Co3 Ru1 (P-6m2, No. 187); r2SCAN meta-GGA; mean Bader basin volume (Co): 10.9 Å³; mean Bader basin volume (Ru): 13.5 Å³
K2AgGaF6 (Fm-3m); HSE06 hybrid DFT; computed band gap: 4.27 eV
T′-Pr2CuO4 (I4/mmm, No. 139); r²SCAN+U; volume: 14.1 Å³ per atom [experimental value: volume 13.69 Å³/atom (diffraction)]
Nb4 Rh1 Ta5 (P4/mmm, No. 123); r2SCAN meta-GGA; absorption of a small sphere in water (400 to 700 nm): 16 μm²/μm³; absorption of a small sphere in water (700 to 1350 nm): 3.3 μm²/μm³
CaCTeO5 (Pbca); r2SCAN meta-GGA; hole mass (along c): 3.2 m_e; hole mass (along a): 4.4 m_e; hole mass (along b): 5.3 m_e
Bi2 Ce1 Cu2 La1 Sb2 (P4mm, No. 99); r²SCAN+rVV10; states at the Fermi level: 0.38 per eV per atom
SrBiTaO6 (P-31c); r2SCAN meta-GGA; bulk over shear modulus: 2.29; longitudinal sound speed: 4.53 km/s; transverse sound speed: 2.38 km/s; mean sound speed: 2.66 km/s; Debye temperature: 319 K; minimum lattice thermal conductivity: 0.84 W/(m K)
Cu3 La4 Ru1 (P4/mmm, No. 123); r2SCAN meta-GGA; volume: 23.8 Å³ per atom
Ba2 Bi2 Zn1 (Cmc2_1, No. 36); r²SCAN+rVV10; electron mass (along b): 0.084 m_e; electron mass (along a): 0.12 m_e; electron mass (along c): 0.12 m_e
Hf1 O3 Yb1 (Pnma, No. 62); r2SCAN meta-GGA; electrons per atom (filled shells, O 2p): 4.9; band centre from the valence band top (filled shells, O 2p): -6.28 eV
Ta5Mn4Pd (P4/mmm); r2SCAN meta-GGA; electrons per atom (filled shells, Ta 5d): 4.0; band centre from the Fermi level (filled shells, Ta 5d): -2.90 eV; electrons per atom (filled shells, Mn 3d): 6.0; band centre from the Fermi level (filled shells, Mn 3d): -2.05 eV; electrons per atom (filled shells, Pd 4d): 9.2; band centre from the Fermi level (filled shells, Pd 4d): -3.90 eV
Sc2Ga2Al (Fdd2); r2SCAN meta-GGA; bulk modulus: 88 GPa
Al1 Pd1 Y4 Zn2 (R-3m, No. 166); r2SCAN meta-GGA; mean Bader charge (Y): 1.50 e; mean Bader charge (Pd): -2.05 e; mean Bader charge (Zn): -1.25 e; mean Bader charge (Al): -1.44 e
NaSr2IrO6 (P21/c); r²SCAN shifted to the HSE06 gap; computed onset above band gap: 0.07 eV; onset of direct absorption at 10 per μm: 1.28 eV; efficiency of an ideal solar cell 0.5 μm thick by direct absorption: 30.5 %
Ba1 Cs4 Np3 O12 (Im-3m, No. 229); r²SCAN+U; volume: 17.9 Å³ per atom
Au5 Ba2 Ga3 (Ibam, No. 72); r2SCAN meta-GGA; volume: 23.2 Å³ per atom
Fe1 Ni1 Sn4 (P4/mcc, No. 124); r2SCAN meta-GGA; net moment: 0.35 μB per atom
C9H7NS (P212121); r²SCAN+rVV10; mean electron mass: 5.40 electron masses
B1 In1 S2 (R-3m, No. 166); r2SCAN meta-GGA; quadrupole coupling size (B): 0.504 MHz; highest NQR line (B): 0.263 MHz
Sb1 Ti1 (P2_13, No. 198); r2SCAN meta-GGA; colour CIELAB (L*): 74; colour CIELAB (a*): 4; colour CIELAB (b*): 2; colour CIELAB (C*): 4
Br6 Ta1 Tl1 (C2/c, No. 15); HSE06 hybrid DFT; computed band gap: 2.53 eV
Li4 S4 Zr1 (C2/m, No. 12); HSE06 hybrid DFT; computed band gap: 2.10 eV
La6CoGe2S14 (P3); r²SCAN shifted to the HSE06 gap; refractive index at 589 nm (across c): 2.51; refractive index at 589 nm (along c): 2.50
La3PS6 (Cmc21); r²SCAN+rVV10; mean Bader charge (La): 1.94 e; mean Bader charge (P): 0.87 e; mean Bader charge (S): -1.11 e
C11H12ClN3O (P-1); r²SCAN+rVV10; bulk over shear modulus: 2.39; longitudinal sound speed: 3.95 km/s; transverse sound speed: 2.05 km/s; mean sound speed: 2.29 km/s; Debye temperature: 325 K; minimum lattice thermal conductivity: 1.0 W/(m K)
Fe6 Ge1 Ni1 (C2/m, No. 12); r2SCAN meta-GGA; log moment slope with log volume: 0.69; hydrostatic bulk modulus: 159 GPa
Ba1 Pd1 Sr2 (Cmcm, No. 63); r²SCAN+rVV10; unscreened plasma energy of free electrons: 1.93 eV; least unscreened plasma energy over polarisations: 1.83 eV; lowest plasmon: 5.81 eV; plasmonic quality −ε1/ε2 at 633 nm: 0.65; sunlight absorbed by an opaque piece: 43 %; daylight through a 10 nm film: 48 %
Ca2GeO4 (P21/c); r2SCAN meta-GGA; elastic constant (C11): 176 GPa; elastic constant (C12): 47.8 GPa; elastic constant (C13): 65.8 GPa; elastic constant (C22): 213 GPa; elastic constant (C23): 69.6 GPa; elastic constant (C33): 169 GPa
Ag1 Cu1 Ti4 (P4/mmm, No. 123); r2SCAN meta-GGA; field gradient Vzz (Cu): -4.32 ×10²¹ V/m²; field gradient's asymmetry (Cu): 0.00; quadrupole coupling size (Cu): 23.0 MHz; highest NQR line (Cu): 11.5 MHz; field gradient Vzz (Ag): -4.82 ×10²¹ V/m²; field gradient's asymmetry (Ag): 0.00
As1 Cu1 O4 Tl2 (P2_1/c, No. 14); r²SCAN shifted to the HSE06 gap; refractive index at 589 nm (along a): 2.26; refractive index at 589 nm (perpendicular to the ab plane): 2.28; refractive index at 589 nm (along b): 2.33
YAlTeO6 (P-31c); r2SCAN meta-GGA; electrons per atom (filled shells, Y 4d): 1.0; band centre from the valence band top (filled shells, Y 4d): -2.64 eV; electrons per atom (filled shells, Al 3p): 0.6; band centre from the valence band top (filled shells, Al 3p): -3.40 eV; electrons per atom (filled shells, Te 5s): 0.7; band centre from the valence band top (filled shells, Te 5s): -8.84 eV
Y2MnRh3Ge4 (P-4m2); r2SCAN meta-GGA; largest spin moment within a sphere: 3.65 μB